Calculated properties

Within DFT-HSE06, Te substituting for Se in Bi2O2Se (space group I4/mmm) (1 in 5) is found to have a calculated widest gap near the Fermi level of 0.954 eV and a calculated gap between filled and empty levels of 0.954 eV.
The (110) face of WTiO4 (space group Pmc21) (3.6 Å thick layer) was studied in DFT-PBEsol, where its electron affinity equals 4.5 eV.
Within DFT-PBEsol, an Y substitutional on Pd in delafossite PdCoO2 (sublattice concentration 1/7) is found to have a density of states within about 0.4 eV of the Fermi level of 0.334 states/eV per atom.
Within DSH, a Sn substitutional on Mg in magnesium cyanamide (MgCN2) (space group R-3m) (sublattice concentration 1/8) is found to have a calculated widest gap near the Fermi level of 4.123 eV and a calculated gap between filled and empty levels of 4.123 eV.
The (010) surface of LaY2ScO6 (space group Cm) (3.7 Å film) was studied in DFT-r2SCAN, where its ionization potential equals 4.8 eV.
The (100) surface of UPAs (space group P4/nmm) (9.5 Å film) was studied in MVS, where its net magnetic moment equals 0.6 μB per atom.
Within DFT-PBEsol, neutral interstitial Mg in MgZn6Ga2 (space group Immm) (27-atom supercell) is found to have a density of states within about 0.4 eV of the Fermi level of 0.293 states/eV per atom.
Within DFT-r2SCAN, the (001) surface of VW5Mo6 (space group Immm) (13.3 Å film) is found to have a density of states within about 0.2 eV of the Fermi level of 0.605 states/eV per atom.
Within r2SCAN+SOC, a neutral vacancy on the Ge sublattice (site 3 of 3) in IrGe2 (space group C2/m) (36-atom supercell) is found to have a density of states within about 0.4 eV of the Fermi level of 0.383 states/eV per atom.
Within rev-vdW-DF2, AlTaSeS3 (space group C2/m) is found to have a calculated band gap of 0.0 eV.
Within DFT (LDA), the (110) face of ZrNbO4 (space group I41md) (7.2 Å thick layer) (remark: doubtful: it includes the strain energy of another functional's geometry) is found to have a surface energy of 1.4 J/m².
Ti5Ta3C4 (space group Cm) was studied in r2SCAN+SOC, where its density of states within about 0.4 eV of the Fermi level equals 0.584 states/eV per atom.
A neutral Ti-on-Ru antisite (next to 8 Ru and 4 Ti) in TiNbRu6 (space group P4/mmm) (32-atom supercell, referenced to the pure elements) was studied in rev-vdW-DF2 (remark: doubtful: it includes the strain energy of another functional's geometry), where its formation energy equals -0.6 eV.
Within DFT (LDA), the (100) face of SrCo2Ga2 (space group I4/mmm) (8.3 Å thick layer) (remark: doubtful: it includes the strain energy of another functional's geometry) is found to have a surface energy of 1.6 J/m².
Within DFT-PBEsol, AlO (space group Immm) is found to have a volume of 13 Å³ per atom.
Within PBEsol+DMFT, NbMnIrAl (space group F-43m) is found to have a largest lasting moment of a d shell in the paramagnet of 0.089 μB, a largest instantaneous moment of a d shell of 1.781 μB and a mass enhancement of the quasiparticles of 1.217.
CaRhP (space group I41md) was studied in PET-MAD-S 1.6 (machine-learned potential), where its bulk modulus equals 112 GPa.
V substituting for Ge in half-Heusler TiPtGe (space group F-43m) (25% V) was studied in LMBJ (remark: doubtful: the moment doesn't fit the electron count, so bands are partly filled on this k-mesh), where its net spin moment of the cell equals 2.435 μB and its largest spin moment on one atom equals 1.580 μB.
Experimentally, undoped Sn2TiO4 (P42/mbc) has a band gap of 1.5 eV (powder, surface photovoltage spectroscopy). Within LAK, an As substitutional on Ti in Sn2TiO4 (space group P42/mbc) (sublattice concentration 1/4) (remark: doubtful: the moment doesn't fit the electron count, so bands are partly filled on this k-mesh) is found to have a calculated widest gap near the Fermi level of 0.463 eV and a calculated gap between filled and empty levels of 0.000 eV.
A neutral Au-on-Cu antisite in Mg3Y3AuCu2 (space group P31m) (27-atom supercell) was studied in DFT-HSE06, where its density of states within about 0.4 eV of the Fermi level equals 0.700 states/eV per atom.
Within SOGGA, a neutral vacancy on the As sublattice (3-fold site) in Sr3Cu4As4 (space group P-3m1) (33-atom supercell, referenced to the pure elements) (remark: doubtful: it includes the strain energy of another functional's geometry) is found to have a formation energy of 3.6 eV.
The (11-20) face of Zn4SSe2Te (space group R3m) (6.0 Å thick layer) was studied in vdW-DF3-opt2, where its electron affinity equals 4.0 eV.
The (010) surface of HfTiMo2N4 (space group C2/m) (7.2 Å film) was studied in r2SCAN+rVV10, where its work function equals 3.4 eV.
Within LDA+SOC, a neutral vacancy on the Pa sublattice in protactinium diphosphide (PaP2) (space group P4/nmm) (24-atom supercell) is found to have a density of states within about 0.4 eV of the Fermi level of 0.712 states/eV per atom.